{"formula": "Au4Ag3Al", "sg": "P4/mmm", "case": "(110) surface, 8.4 Å film", "xc": "optB88-vdW", "remark": "doubtful: it includes the strain energy of another functional's geometry", "surface energy [J/m²]": 1.02}
{"formula": "L12 MnNi3", "sg": "Pm-3m", "xc": "PBEsol+DMFT", "largest lasting moment of a d shell in the paramagnet [μB]": 3.337, "largest instantaneous moment of a d shell [μB]": 3.540}
{"formula": "orthorhombic Sr3SSe2", "sg": "Immm", "xc": "MACE-MPA-0+D3(BJ) (machine-learned potential)", "shear modulus (Hill average) [GPa]": 31.26, "Young's modulus (Hill average) [GPa]": 76.90, "Poisson's ratio (Hill average)": 0.230, "longitudinal speed of sound in a polycrystal [km/s]": 4.543, "transverse speed of sound in a polycrystal [km/s]": 2.690, "elastic Debye temperature [K]": 288.7}
{"formula": "hexagonal Rh2Al5", "sg": "P6_3/mmc", "case": "substitutional Ge on the Al site (next to 6 Al and 6 Rh), 1 in 20", "xc": "DFT (PBEsol)", "substitution energy [eV]": 1.43}
{"formula": "Ge2SeTe", "sg": "R3m", "case": "sheet, 3 layers", "xc": "vdW-DF-cx", "remark": "doubtful", "work function [eV]": 3.51}
{"formula": "tetragonal AuCu2SiS4", "sg": "I-42m", "case": "(1 0 0)-oriented surface, 10.7 Å film", "xc": "hybrid DFT (HSE06)", "calculated band gap [eV]": 0.00}
{"formula": "SnGe5SSe5", "sg": "Pm", "case": "neutral S-on-Ge antisite (site 3 of 5), 24-atom cell, from the pure elements", "xc": "PET-OMat-S (machine-learned potential)", "defect formation energy [eV]": 1.44}
{"formula": "Sc2HfP2", "sg": "P4/mbm", "case": "Te substituting for P, 1 in 16", "xc": "DFT (r2SCAN)", "substitution energy [eV]": 1.67}
{"formula": "triclinic Ca2Zn2Bi3", "sg": "P-1", "case": "substitutional In on the Bi site (next to 1 Bi, 6 Ca and 1 Zn), 1 in 12", "xc": "DFT (PBEsol)", "substitution energy [eV]": 0.58}
{"formula": "perovskite NaOsO3", "expt.": "band gap = 0.1 eV (extrapolated to 0 K, by optical conductivity)", "xc": "HSEsol+SOC", "calculated band gap [eV]": 0.00}
{"formula": "CoPt3", "sg": "I4/mmm", "case": "(100) surface, 5.7 Å film", "xc": "r2SCAN+rVV10", "remark": "doubtful: it includes the strain energy of another functional's geometry", "surface energy [J/m²]": 2.43}
{"formula": "orthorhombic BaCaZnBi2", "sg": "Cmc2_1", "case": "(1 0 0)-oriented surface, 7.1 Å film", "xc": "DFT (r2SCAN)", "ionization potential [eV]": 3.53}